First-principles data

[HSE06] AsRhTi (space group F-43m), -1% [111] uniaxial strain: volume = 16 Å³/atom [measured: unstrained AsRhTi (Pnma): volume 14.88 Å³/atom (diffraction)]
[HSE06] GaTi (space group Cmcm): formation energy = -0.5 eV/atom
[r2SCAN] KAlGeO4 (space group I-4): hole mass (harmonic mean over directions) = 3.566 m_e
[HSEsol] BaNiZn (space group P-6m2): density of states within about 0.2 eV of the Fermi level = 0.437 states/eV per atom, mean Fermi velocity = 4.723 10⁵ m/s
[r2SCAN] BGa3N4 (space group P63mc): volume = 10 Å³/atom
[r2SCAN] Mn2V (space group I4/mmm): formation energy = 0.1 eV/atom
[vdW-DF3-opt1] Ga3La2Sr (space group P4/mmm): density of states within about 0.2 eV of the Fermi level = 0.697 states/eV per atom
[PBEsol] KTlBa2Br6 (space group R3): volume = 41 Å³/atom
[HSE06] InGaV2O8 (space group C2/m): theoretical band gap = 4.9 eV
[PBEsol] BaLa2Se4 (space group Fd-3m): electron effective mass = 0.60 m_e
[HSEsol+SOC] Al3Ti2W (space group Cmmm): theoretical band gap = 0.0 eV
[PET-OMAD-S (machine-learned potential)] HgCdSTe (space group P3m1): elastic constant C44 = 3.60 GPa, Poisson's ratio (Hill average) = 0.431, longitudinal speed of sound in a polycrystal = 2.918 km/s, transverse speed of sound in a polycrystal = 1.018 km/s, elastic Debye temperature = 111.5 K
[r2SCAN] AgAu2LaZn2 (space group P-3m1): volume = 20 Å³/atom
[HSE06+D3(BJ)] Hf2Se3Te3Zr (space group P31m) (remark: doubtful: it includes the strain energy of another functional's geometry): energy of mixing from ZrSeTe and HfSeTe in the P3m1 structure = 0.133 meV/atom
[r2SCAN] Al3GaHg2Se4 (space group Cm): formation energy = -0.6 eV/atom
[HSE06] SiTiZn2 (space group P4/mmm), biaxial ε∥ = -2%, (001) plane: lowest optical phonon at the zone centre (negative if imaginary) = 156.7 cm⁻¹
[r2SCAN] GeInScTe3 (space group C2): lattice constant a = 7.470 Å, lattice constant b = 13.58 Å, lattice constant c = 4.204 Å, density = 5.794 g/cm³, mean distance to the nearest neighbour = 2.935 Å, mean distance from Sc to its 6 nearest neighbours = 2.991 Å
[optB86b-vdW] GeNi3Si2Ti3 (space group P-62m), lattice parameters set to Ti3Pd3GeSi2 values: density of states within about 0.2 eV of the Fermi level = 0.668 states/eV per atom
[LDA] ruthenium sesquioxide (space group C2/c): theoretical band gap = 0.0 eV
[r2SCAN] diplatinum silicide (space group Immm): formation energy = -0.4 eV/atom [measured: Pt2Si (I4/mmm): formation enthalpy -213.4 kJ/mol]
[AK13] CsI4Li2Rb (space group Imm2) (remark: doubtful): hole mass (harmonic mean over directions) = 1.411 m_e
[MS-B86bl] Mo2Ta3W (space group P4/mmm): formation energy = -0.2 eV/atom
[vdW-DF3-opt1] AuHf5 (space group P4/mmm) (remark: without LO-TO splitting): highest zone-center phonon = 144 cm-1
[rVV10] CaCu2Sn2 (space group C2/m): volume = 22 Å³/atom
[r2SCAN+rVV10] Br2Pb2S (space group R-3m): density = 6.445 g/cm³, mean distance to the nearest neighbour = 3.007 Å, lattice constant a = 4.282 Å, lattice constant c = 29.51 Å, mean distance from the S site to its 6 nearest neighbours = 2.994 Å
[WC] NiAs-type titanium arsenide, under +1.5% shear between [11-20] and [1-100]: density of states within about 0.2 eV of the Fermi level = 0.807 states/eV per atom, mean Fermi velocity = 2.926 10⁵ m/s
[r2SCAN+D4] AlBBa2MgO6 (space group R3m) (remark: doubtful: the cell and its end members may not have kept one structure): energy of mixing from Ba2MgB2O6 and Ba2MgAl2O6 in the R-3m structure = 15.32 meV/atom
[vdW-DF2] Cu2ZnSnS4 (space group I-4), -3% uniaxial strain along [001]: volume = 22 Å³/atom [measured: unstrained Cu2ZnSnS4 (I-4): volume 20.02 Å³/atom (293 K, diffraction)]
[HSE06+D3(BJ)] S8SnTi2Zr (space group Cm): volume = 20 Å³/atom
[r2SCAN+D3(BJ)] BeZn3Se4 (space group P-4m2) (remark: without LO-TO splitting): highest zone-center phonon = 515 cm-1
[PBEsol] InRh2Sn (space group P4/mmm): resistivity times mean free path, ρλ (in the basal plane) = 15.43 10⁻¹⁶ Ω m², resistivity times mean free path, ρλ (along c) = 7.034 10⁻¹⁶ Ω m², Poisson's ratio (Hill average) = 0.375, longitudinal speed of sound in a polycrystal = 4.579 km/s, transverse speed of sound in a polycrystal = 2.046 km/s, elastic Debye temperature = 270.1 K
[HSE12s] BiCd3ClI2 (space group Pm): theoretical smallest direct gap = 0.639 eV, hole mass (harmonic mean over directions) = 0.165 m_e, shear modulus (Hill average) = 5.97 GPa, Young's modulus (Hill average) = 15.83 GPa, Poisson's ratio (Hill average) = 0.326, longitudinal speed of sound in a polycrystal = 2.179 km/s